Formula; Symmetry; Functional; Result; experimental value
IrMo; P4/mmm, tetragonal; DFT (r2SCAN); "density ρ 16.21 g/cm^3; mean NN distance 2.752 Å; unit-cell edge length a 2.752 Å; c lattice constant 3.896 Å; mean bond length between the Mo site and its 12 nearest neighbours 2.753 Å"; -
ZnMg3Cd2S6; P1, triclinic; DFT (r2SCAN); "density ρ 3.348 g/cm^3; mean NN distance 2.417 Å; unit-cell edge length a 6.947 Å; b 6.954 Å; c lattice constant 6.967 Å; average distance from Zn to its 4 nearest neighbors 2.355 Å"; -
InMn2Ge; I4mm, tetragonal; DFT (r2SCAN); "density ρ 6.885 g/cm^3; mean NN distance 2.651 Å; unit-cell edge length a 3.075 Å; c lattice constant 15.16 Å; mean bond length between the In site and its 10 nearest neighbours 2.989 Å"; -
SnHgLi2SSe3; Cm, monoclinic; DFT (PBEsol); "density ρ 5.051 g/cm^3; unit-cell edge length a 8.217 Å; b 8.310 Å; c lattice constant 7.098 Å; lattice angle β of the conventional cell 125.2 °; mean bond length between the Li site and its 4 nearest neighbours 2.480 Å"; -
ordered Ba0.5Sr1.5MgAs1.5P0.5; Cm, monoclinic; DFT (r2SCAN); "density ρ 3.982 g/cm^3; mean NN distance 2.844 Å; unit-cell edge length a 16.56 Å; b 4.430 Å; c lattice constant 8.011 Å; lattice angle β of the conventional cell 91.16 °"; -
SrAuBi; P63/mmc; DFT (r2SCAN); "density ρ 9.105 g/cm^3; mean NN distance 3.056 Å; unit-cell edge length a 4.852 Å; c lattice constant 8.830 Å; mean bond length between the Au site and its 3 nearest neighbours 2.801 Å"; a = 4.792, c = 8.674 Å (295 K, X-ray diffraction)
Ir2YMg2; I4/mmm, tetragonal; DFT (r2SCAN); "density ρ 8.908 g/cm^3; mean NN distance 2.675 Å; unit-cell edge length a 4.059 Å; c lattice constant 11.81 Å; d_avg (Ir site to first-shell neighbours) 2.465 Å"; -
MgCd4Se5; I-4m2; DFT (r2SCAN); "density ρ 5.095 g/cm^3; mean NN distance 2.632 Å; unit-cell edge length a 4.316 Å; c lattice constant 30.40 Å; mean bond length between the Se site and its 4 nearest neighbours 2.640 Å"; -
Pb2RaBaF8; P4/mmm, tetragonal; hybrid DFT (HSE06); "density ρ 6.714 g/cm^3; mean NN distance 2.624 Å; unit-cell edge length a 6.123 Å; c lattice constant 6.132 Å; average distance from Ra to its 8 nearest neighbors 2.722 Å; average distance from Pb to its 8 nearest neighbors 2.609 Å"; -
InLaYAl; F-43m; DFT (r2SCAN); "density ρ 5.643 g/cm^3; mean NN distance 3.281 Å; unit-cell edge length a 7.577 Å; mean bond length between the In site and its 8 nearest neighbours 3.281 Å"; -
TiAsPS6; R3; HSE06+D3; "density ρ 2.720 g/cm^3; mean NN distance 2.125 Å; unit-cell edge length a 6.090 Å; c lattice constant 19.74 Å; average distance from P to its 4 nearest neighbors 2.078 Å; average distance from As to its 4 nearest neighbors 2.182 Å"; -
HfO2; C2/m, monoclinic; DFT (r2SCAN); "density ρ 8.033 g/cm^3; mean NN distance 2.048 Å; c lattice constant 5.678 Å; lattice angle β of the conventional cell 121.3 °; mean bond length between the Hf site and its 6 nearest neighbours 2.089 Å"; HfO2 (tetragonal, P42/nmc): density = 10.01 g/cm³ (theoretical density)